- FeB4 (Pnnm): PBEsol lattice constant a 4.465 angstrom, lattice parameter b 5.261 angstrom, lattice parameter c 2.991 angstrom, density 4.684 g cm⁻³, mean distance to the closest neighbouring atom 1.757 angstrom, minimum atomic pair distance r_min 1.699 angstrom; vs experiment: a = 4.579, b = 5.298, c = 2.999 Å (orthorhombic Pnnm, single crystal X-ray diffraction, on the paper's own axes)
- FeSb₃ skutterudite, silver on the iron site, substitution level 1/8: PBEsol lattice constant a 9.094 angstrom, ⟨d⟩ from the doped site to its 6 NNs 2.710 angstrom, ΔV/V (per-atom volumes) 1.749 %
- CrO₄Re (P4̄3m), indium on the chromium site, substitution level 1/8: PBEsol lattice constant a 4.381 angstrom, ⟨d⟩ from the doped site to its 4 NNs 2.360 angstrom, ΔV/V (per-atom volumes) 4.362 %
- ordered Mg₀.₅Zn₀.₅F₂ (Cmmm): PBE lattice constant a 6.702 angstrom, lattice parameter b 6.728 angstrom, lattice parameter c 3.136 angstrom, density 3.891 g cm⁻³, mean distance to the closest neighbouring atom 2.028 angstrom, minimum atomic pair distance r_min 2.016 angstrom
- ordered Ga₀.₈Al₀.₂As (R3m), silicon on the gallium site (site 4 of 4), substitution level 1/16: PBE lattice constant a 4.085 angstrom, lattice parameter c 49.84 angstrom, ⟨d⟩ from the doped site to its 4 NNs 2.442 angstrom, ΔV/V (per-atom volumes) 0.435 %
- Sb₂SrZn₂ (P3̄m1), germanium on the antimony site, substitution level 1/12: r2SCAN lattice constant a 4.473 angstrom, lattice parameter c 7.729 angstrom, ⟨d⟩ from the doped site to its 4 NNs 2.520 angstrom, ΔV/V (per-atom volumes) -1.623 %
- demicheleite-(I) (BiIS), chlorine on the sulfur site, substitution level 1/8: PBE+D3(BJ) lattice constant a 8.396 angstrom, lattice parameter b 4.213 angstrom, lattice parameter c 10.12 angstrom, ⟨d⟩ from the doped site to its 3 NNs 2.891 angstrom, ΔV/V (per-atom volumes) 0.091 %
- YSc3InN5 (I4mm), C substituting for N (next to 2 Sc and 4 Y), 1 in 25: PBEsol lattice constant a 3.260 angstrom, lattice parameter c 22.97 angstrom, ⟨d⟩ from the doped site to its 6 NNs 2.351 angstrom, ΔV/V (per-atom volumes) 0.469 %
- S₂SeZn₃ (P3m1): PBE lattice constant a 3.916 angstrom, lattice parameter c 19.22 angstrom
- Ca4Bi2O (I4/mmm), Te substituting for Bi, 25% Te: PBEsol lattice constant a 4.658 angstrom, lattice parameter c 16.49 angstrom, ⟨d⟩ from the doped site to its 9 NNs 3.276 angstrom, ΔV/V (per-atom volumes) -0.726 %
- ordered Sn₀.₂₅Si₀.₇₅ (P4̄m2): PBE lattice constant a 4.059 angstrom, lattice parameter c 5.795 angstrom
- AgAsFe (P4/nmm): PBEsol lattice constant a 3.841 angstrom, lattice parameter c 6.011 angstrom, density 8.936 g cm⁻³, mean distance to the closest neighbouring atom 2.411 angstrom, minimum atomic pair distance r_min 2.322 angstrom
- ordered PtGe₀.₂₅Si₀.₇₅ (Pm), zinc on the silicon site (site 2 of 3), substitution level 1/12: PBE lattice constant a 5.678 angstrom, lattice parameter b 3.653 angstrom, lattice parameter c 6.077 angstrom, ⟨d⟩ from the doped site to its 8 NNs 2.679 angstrom, ΔV/V (per-atom volumes) -0.075 %
- MoRh₃Zr₂ (R3̄m), (0001) biaxial strain ε = -1.5% (a {111} plane of the underlying cubic structure): PBE lattice constant a 5.265 angstrom, lattice parameter c 12.56 angstrom
- CN₂Ta₃ (Amm2): r2SCAN lattice constant a 5.859 angstrom, lattice parameter b 9.057 angstrom, lattice parameter c 5.281 angstrom, density 13.82 g cm⁻³, mean distance to the closest neighbouring atom 2.089 angstrom, minimum atomic pair distance r_min 2.039 angstrom
- Ag₂O₂Pb (C2/c), nitrogen on the oxygen site, x_N = 12.5%: PBE lattice constant a 8.810 angstrom, lattice parameter b 9.187 angstrom, lattice parameter c 6.220 angstrom, ⟨d⟩ from the doped site to its 4 NNs 2.203 angstrom, ΔV/V (per-atom volumes) 0.304 %